First-principles data

OsSrB (P4/mmm, No. 123) | r2SCAN meta-GGA | ΔH<sub>f</sub>: 0.62 eV/atom
CsRh2P2 (I4/mmm) | r²SCAN+rVV10 | ΔH<sub>f</sub>: -0.86 eV/atom
Al<sub>4</sub>Ir<sub>3</sub>Si<sub>3</sub> (Im-3m, No. 229) | DFT (PBE) | ΔH<sub>f</sub>: -0.49 eV/atom
TmBa<sub>2</sub>O<sub>3</sub>F (I4mm, No. 107) | r2SCAN meta-GGA | ΔH<sub>f</sub>: -3.54 eV/atom
Mn<sub>2</sub>Mg<sub>3</sub>Na<sub>5</sub>Se<sub>10</sub> (C2/m, No. 12) | r2SCAN meta-GGA | ΔH<sub>f</sub>: -1.11 eV/atom
HfCaO<sub>3</sub> (R-3, No. 148) | HSE06 hybrid DFT | ΔH<sub>f</sub>: -3.45 eV/atom; vs experiment: HfCaO3 (Pnma): formation enthalpy -433 kcal/mol, or -3.755 eV/atom (298 K)
beta-CuSCN (P6<sub>3</sub>mc, No. 186) | r2SCAN meta-GGA | ΔH<sub>f</sub>: 0.14 eV/atom
Sn<sub>3</sub>PbO<sub>8</sub> (Pmn2<sub>1</sub>, No. 31) | r²SCAN+rVV10 | ΔH<sub>f</sub>: -1.71 eV/atom
Ni<sub>6</sub>MnV (Cmmm, No. 65) | r²SCAN+rVV10 | ΔH<sub>f</sub>: -0.16 eV/atom
CePt4Al4 (P63/mmc) | r2SCAN meta-GGA | ΔH<sub>f</sub>: -1.08 eV/atom
AlHfPt<sub>2</sub> (P6<sub>3</sub>/mmc, No. 194) | r2SCAN meta-GGA | ΔH<sub>f</sub>: -1.23 eV/atom
FeCuBr<sub>4</sub> (P-42c, No. 112) | r²SCAN+rVV10 | ΔH<sub>f</sub>: -0.61 eV/atom
shandite-type Tl<sub>2</sub>Rh<sub>3</sub>S<sub>2</sub> | r2SCAN meta-GGA | ΔH<sub>f</sub>: -0.41 eV/atom
NbReO6 (P-1) | r²SCAN+rVV10 | ΔH<sub>f</sub>: -2.17 eV/atom
BePdBr4 (C2/c, No. 15) | HSE06+D3 | ΔH<sub>f</sub>: -0.71 eV/atom
SnLi<sub>3</sub>P<sub>2</sub> (P-3m1, No. 164) | r2SCAN meta-GGA | ΔH<sub>f</sub>: -0.43 eV/atom
InCaKAs<sub>2</sub> (I-4m2, No. 119) | HSEsol | ΔH<sub>f</sub>: -0.70 eV/atom
Hf<sub>2</sub>LaRbO<sub>6</sub> (Pmc2<sub>1</sub>, No. 26) | r2SCAN meta-GGA | ΔH<sub>f</sub>: -3.53 eV/atom
Ga<sub>2</sub>Co<sub>2</sub>Se<sub>2</sub>S<sub>3</sub> (C2, No. 5) | r2SCAN meta-GGA | ΔH<sub>f</sub>: -0.62 eV/atom
GaSe (C2/m, No. 12) | HSE06+D3 | ΔH<sub>f</sub>: -0.66 eV/atom; vs experiment: GaSe (P-6m2): formation enthalpy -159 kJ/mol (298 K)
TcCrNaO<sub>4</sub> (P1, No. 1) | r²SCAN+U | ΔH<sub>f</sub>: -2.04 eV/atom
ZrBa<sub>2</sub>GeO<sub>6</sub> (Fm-3m, No. 225) | HSE06 hybrid DFT | ΔH<sub>f</sub>: -2.84 eV/atom
CaYMn2O6 (Pmn21) | r2SCAN meta-GGA | ΔH<sub>f</sub>: -2.85 eV/atom
AgCl<sub>2</sub> (P2<sub>1</sub>/c, No. 14) | r²SCAN+rVV10 | ΔH<sub>f</sub>: -0.57 eV/atom
KNiO<sub>5</sub>P (Pna2<sub>1</sub>, No. 33) | r²SCAN+U | ΔH<sub>f</sub>: -1.80 eV/atom
Fe<sub>3</sub>Li<sub>8</sub>N<sub>6</sub> (Ibam, No. 72) | r2SCAN meta-GGA | ΔH<sub>f</sub>: -0.51 eV/atom
ScKS<sub>2</sub> (R-3m, No. 166) | r²SCAN+rVV10 | ΔH<sub>f</sub>: -2.06 eV/atom
CdBiKO<sub>4</sub> (P2<sub>1</sub>/m, No. 11) | r²SCAN+rVV10 | ΔH<sub>f</sub>: -1.31 eV/atom
LaRh2Ga3 (P6/mmm) | r2SCAN meta-GGA | ΔH<sub>f</sub>: -0.80 eV/atom
In<sub>2</sub>LiF<sub>7</sub> (Aem2, No. 39) | r2SCAN meta-GGA | ΔH<sub>f</sub>: -2.87 eV/atom
CrRb<sub>2</sub>Se<sub>2</sub> (Ibam, No. 72) | r2SCAN meta-GGA | ΔH<sub>f</sub>: -1.07 eV/atom
RhH3 (Immm), no spin | r2SCAN meta-GGA | ΔH<sub>f</sub>: 0.02 eV/atom